DFT results

La23 Na1 O48 P1 V7 (No. 1); HSE06 hybrid DFT; calculated E$_{gap}$ 2.60 eV
Cu2 K1 O4 P1 (No. 140); HSE06 hybrid DFT; calculated E$_{gap}$ 3.56 eV
Ba1 K2 O4 Ra2 (No. 12); HSE06 hybrid DFT; calculated E$_{gap}$ 2.34 eV
Zn3Al2GeSe8 (P-4); r2SCAN+rVV10; calculated E$_{gap}$ 1.60 eV
K2 Se22 Zn21 (No. 115); HSE06 hybrid DFT; calculated E$_{gap}$ 2.27 eV
O5 Tl4 W1 (No. 79); evGW0; calculated E$_{gap}$ 2.92 eV
CrTiO3 (P-1); r2SCAN+U; calculated E$_{gap}$ 1.23 eV
Ba2 O6 Sn1 W1 (No. 14); HSE06 hybrid DFT; calculated E$_{gap}$ 2.63 eV
Cu1 Er1 O2 (No. 166); HSE06 hybrid DFT (remark: 4f levels left out); calculated E$_{gap}$ 3.96 eV
Al1 B1 Mg1 O4 (No. 11); PBE0; calculated E$_{gap}$ 7.75 eV
Al3 N4 Sc1 (No. 156); HSE06 hybrid DFT; calculated E$_{gap}$ 4.64 eV
Cu3 Na1 O6 Sn2 (No. 12); HSEsol; calculated E$_{gap}$ 1.91 eV [observed: Cu3 Na1 O6 Sn2 (C2/c): band gap = 2.2 eV (powder, diffuse reflectance at room temperature)]
Bi2 S1 Se2 (No. 62); HSE06+D3; calculated E$_{gap}$ 1.39 eV
Ag15 Al1 Cd8 Ge7 Mg1 Se32 (No. 1); HSEsol; calculated E$_{gap}$ 0.89 eV
Ca2SnSb(SO4)6 (R3), no spin; r2SCANh; calculated E$_{gap}$ 2.62 eV
dimorphite (As4S3) (Pnma); HSE06 hybrid DFT; calculated E$_{gap}$ 2.79 eV